According to r2SCAN meta-GGA, Lu<sub>2</sub>CrO<sub>6</sub> (P2<sub>1</sub>2<sub>1</sub>2<sub>1</sub>, #19) has a bulk modulus of 110 GPa.

At the r2SCAN meta-GGA level, GdMgAlO<sub>4</sub> (Pnma, #62) (remark: the magnetic order is undecided) shows a largest atomic moment of 6.84 μB, a magnetisation of 0.00 T and a lead of parallel spins over the best other order of 0.0 meV per magnetic atom.

According to r2SCAN meta-GGA, a CaAl<sub>3</sub>(001) slab (Cmcm, #63) has a work function of 3.98 eV.

According to r2SCAN meta-GGA, Nb<sub>12</sub>Sb<sub>7</sub>Te<sub>21</sub> (R3m, #160) has a bulk modulus of 97 GPa.

According to r2SCAN meta-GGA, Mg<sub>4</sub>V<sub>5</sub>O<sub>9</sub> (P-31m, #162) has a largest atomic moment of 2.14 μB, a magnetisation of 0.00 T and a lead of parallel spins over the best other order of -336 meV per magnetic atom.

According to r2SCAN meta-GGA, a Rb<sub>2</sub>MgZn<sub>2</sub>Si<sub>2</sub>H<sub>10</sub>(10-1) slab (P-1, #2) has an ionization potential of 4.17 eV.

At the DFT (PBEsol) level, a Zr<sub>5</sub>Ag<sub>2</sub>H<sub>8</sub>(107) slab (I4/mmm, #139) shows a work function of 4.12 eV.

According to r2SCAN meta-GGA, a Nb<sub>5</sub>WOs<sub>2</sub>(10-11) slab (R-3m, #166) has a surface energy of 3.15 J/m².

At the r2SCAN meta-GGA level, ScTa<sub>2</sub>WC<sub>4</sub> (P4/mmm, #123) shows a density of 12.01 g/cm³, an energy above competing phases of 116 meV/atom and a states at Fermi level of 0.30 per eV per atom.

According to r2SCAN meta-GGA, a CaPd<sub>2</sub>Ga<sub>2</sub>(110) slab (Fddd, #70) has a surface energy of 0.93 J/m².

At the r2SCAN+rVV10 level, V2Mo2O11 (C2/m) shows an energy of formation of -2.25 eV per atom.

According to r2SCAN+rVV10, MgZrNi3ZnSb3 (Cm) has a shear modulus of 57 GPa and a Young's modulus of 147 GPa.

At the r2SCAN+rVV10 level, RbZr<sub>2</sub>OTeSe (P4/mmm, #123) shows an energy of formation of -1.84 eV per atom.

At the HSE06 hybrid DFT level, Tb7BiO12 (Pcca) (remark: 4f moments left out) shows a net moment of 0.00 μB per atom.

At the r2SCAN meta-GGA level, TiRhZn (P-3m1, #164) shows a bulk modulus of 172 GPa.

According to r2SCAN+U+rVV10, the (40-1) surface of CuVMoO6 (C2/m) has a surface energy of 0.57 J/m².

At the r2SCAN+rVV10 level, PbSnSb<sub>2</sub>Te<sub>2</sub> (P3m1, #156) shows a net moment of 0.00 μB per atom.

At the r2SCAN meta-GGA level, a Be<sub>3</sub>WN<sub>4</sub>(010) slab (Pmn2<sub>1</sub>, #31) shows a surface energy of 1.01 J/m².

According to r2SCAN meta-GGA, InIr(BO<sub>3</sub>)<sub>2</sub> (R-3, #148) has a volume of 9.9 Å³ per atom.

According to HSE06 hybrid DFT, wolframite-type nickel molybdate has a theoretical band gap of 3.16 eV. Experimentally, it has a band gap of 1.7 eV (polycrystal, 295 K, optical reflectance edge).

According to HSE06+D3, MgS (magnesium sulfide) (R3m, #160) has an energy of formation of -1.60 eV per atom. Experiment gives MgS (Fm-3m) a formation enthalpy of -84.39 kcal/mol (298 K).

At the RPBE level, YZr<sub>8</sub>N<sub>9</sub> (I4/mmm, #139) (slab: large) shows an adsorption energy of H by RPBE of -0.18 eV.

According to r2SCAN+rVV10, an ordered CdTe<sub>0.75</sub>S<sub>0.25</sub>(102) slab (I-42m, #121) has a surface energy of 0.40 J/m².

At the r2SCAN meta-GGA level, a neutral O vacancy in Ag2BiO4 (I41/a) (O-rich) shows a defect formation energy of 0.34 eV.

According to r2SCAN meta-GGA, a (010) slab of NiGe<sub>2</sub> (nickel digermanide) (Pnnm, #58) (no spin) has a surface energy of 0.95 J/m².

According to the study of adsorption in HSE06+D4 (starting from r2SCAN+rVV10's structures), a Ba<sub>3</sub>GaSe<sub>5</sub>(010) slab (P-1, #2) (slab: large) has an adsorption energy of H by HSE06+D4 of 0.76 eV.

At the r2SCAN meta-GGA level, the (11-2) surface of SrCaMgTeO6 (Pc) shows a surface energy of 1.37 J/m².

At the the study of doping limits (r2SCAN, against HSE06's band edges) level, SrCa<sub>6</sub>Zn<sub>8</sub>Os(CO<sub>3</sub>)<sub>16</sub> (R-3, #148) shows a n-type doping limit below the conduction-band bottom of 4.03 eV.

At the r2SCAN meta-GGA level, a SnNb<sub>2</sub>O<sub>7</sub>(101) slab (C2/c, #15) shows a surface energy of 1.06 J/m².

At the the study of doping limits (r2SCAN, against HSE06's band edges) level, Cd<sub>2</sub>Zn<sub>3</sub>Se<sub>3</sub>S<sub>2</sub> (Cmc2<sub>1</sub>, #36) shows a p-type doping limit above the valence-band top of -0.36 eV, a n-type doping limit below the conduction-band bottom of -0.38 eV and a higher doping limit of -0.36 eV.

At the r2SCAN+D4 level, Si<sub>3</sub>SbAs<sub>2</sub> (C2/m, #12) shows an energy of formation of -0.02 eV per atom.

At the r2SCAN+rVV10 level, FeB-type thorium monosilicide shows a volume of 24.2 Å³ per atom. In the lab, ThSi (Pnma) shows a volume of 24.08 Å³/atom (diffraction).